Calculated properties

PBE+U gives CuZnCrF6 (P-31c) a net magnetic moment μ of 0.33 Bohr magnetons per atom.
DFT (PBE) gives calcite-type magnesium carbonate (+1.5% biaxial strain parallel to (11-20)) a strain perpendicular to the (11-20) plane of -0.752 %.
r2SCAN+rVV10 gives 1T-titanium(IV) sulfide (No. 164) (+2% biaxial strain parallel to (0001)) a V/N of 19.8 Å³/atom. In the lab, unstrained TiS2 (P-3m1) shows a volume of 19.14 Å³/atom (diffraction).
r2SCAN meta-GGA predicts that Hg5Se4Te (I-4m2) has an a-axis lattice constant of 4.450 angstrom, a lattice parameter c of 31.13 angstrom, a crystal density of 7.793 g/cc, a mean distance to the closest neighbouring atom of 2.703 angstrom, a shortest Te–neighbor distance in the first coordination shell of 2.815 angstrom and a longest Te–neighbour distance in the first coordination sphere of 2.815 angstrom.
PBEsol+D3 gives a two-dimensional structure of cadmium(II) chloride an ionization energy of 7.86 eV.
SevenNet-l3i5 (machine-learned potential) predicts that Hf2GeSiO8 (I-4) (-0.8% biaxial strain in the (001) plane) has a strain-induced change in total energy of 1.781 meV atom⁻¹ and a mean biaxial stress (tension positive) of -3.502 GPa.
DFT (PBE) predicts that normal spinel magnesium orthostannate (No. 227) has a calculated band gap E_g of 1.90 eV.
HSE06@PBE predicts that a two-dimensional structure of ordered W0.5Mo0.5Te2 has an electron affinity (EA) of 3.20 eV.
HSE06@PBE predicts that BaSrLaRuO6 (No. 146) (-1.5% biaxial strain parallel to (0001)) has a calculated band gap E_g of 2.28 eV.
MS2 predicts that Sc2GaAlO6 (No. 146) (+3% biaxial strain parallel to (0001)) (remark: doubtful) has an average electron effective mass of 0.50 mₑ.
PET-OMat-S (machine-learned potential) predicts that SnHg2Se2Te (No. 156) (remark: doubtful: it includes the strain energy of another functional's geometry) has a ΔE_f of -0.14 eV atom⁻¹.
rev-vdW-DF2 predicts that SnGeSSe (P21/m) (-1% biaxial strain in the (001) plane) has a V/N of 23.7 Å³/atom.
DFT-LDA predicts that TiIrSi4 (No. 166) (remark: doubtful: it includes the strain energy of another functional's geometry) has a ΔE_f of -0.44 eV atom⁻¹.
SevenNet-0 (machine-learned potential) gives alpha-cristobalite silicon dioxide (No. 92) a ΔE_f of -2.85 eV atom⁻¹. Experimentally, it has a formation enthalpy of -909.5 kJ/mol, or -3.142 eV/atom (α-cristobalite, 298 K).
DFT (PBEsol) predicts that Pb3Sn2TiO9 (No. 6) ((001)-plane biaxial strain: +1.6%, cell clamped out of plane) has an average electron effective mass of 0.45 mₑ.
DFT (PBE) predicts that gray arsenic has a V/N of 22.6 Å³/atom. Measurements on As (R-3m) find a volume of 21.53 Å³/atom (diffraction).